First-principles data

Compound	Symmetry	Functional	Remark	Result	observed
europium copper iron oxide (EuCu₃Fe₄O₁₂)	Im-3, no. 204	HSE06	-	calculated direct band gap 2.00 eV	band gap = 0.12 eV (A-site ordered quadruple perovskite, low-temperature antiferromagnetic insulator, ceramic, infrared reflectivity)
Cd₂Si(P₂O₇)₂	C2/c, no. 15	HSE06	-	calculated direct band gap 6.26 eV; calculated band-gap energy (incl. SOC) 6.19 eV	-
Ge₃SiO₈	P3₂21, no. 154	GW (G₀W₀@r2SCAN)	-	calculated direct band gap 7.38 eV; renormalisation factor Z at the valence-band maximum 0.80; QP weight at the CBM 0.85; calculated band-gap energy (incl. SOC) 7.32 eV; calculated SOC-corrected minimum direct gap 7.38 eV	-
cesium neodymium copper selenide (CsNd₂CuSe₄)	Cmcm, no. 63	HSE06	4f levels left out	calculated direct band gap 1.68 eV	-
C₁₃H₉NO₆	P-1, no. 2	HSE06	-	calculated direct band gap 3.01 eV; calculated band-gap energy (incl. SOC) 2.99 eV	-
TlMn(CO₃)₂	P-1, no. 2	HSE06	-	calculated direct band gap 2.69 eV; calculated band-gap energy (incl. SOC) 2.69 eV	-
cesium cadmium hydride (Cs₃CdH₅)	I4/mcm, no. 140	HSE06	-	calculated direct band gap 3.63 eV; calculated band-gap energy (incl. SOC) 3.63 eV	-
zinc tungsten molybdenum oxide (Zn₂WMoO₆)	P2₁/c, no. 14	HSE06	-	calculated direct band gap 1.31 eV	-
Cu₂MgSnSe₄ (copper magnesium tin selenide)	P-42m, no. 111	HSE06	-	calculated direct band gap 0.64 eV; calculated band-gap energy (incl. SOC) 0.40 eV; calculated SOC-corrected minimum direct gap 0.56 eV	-
barium iridium oxide (BaIr₂O₆)	R3, no. 146	HSE06	-	calculated direct band gap 0.97 eV	-
K2ZrBr2Cl4	C2/m	r2SCAN+rVV10	-	calculated direct band gap 3.70 eV	-
europium bismuth vanadium oxide (EuBiV₂O₈)	I-4m2, no. 119	r²SCAN	-	calculated direct band gap 0.42 eV; calculated band-gap energy (incl. SOC) 0.42 eV	EuBiV2O8 (alloy, I41/amd): band gap = 2.64 eV (diffuse reflectance)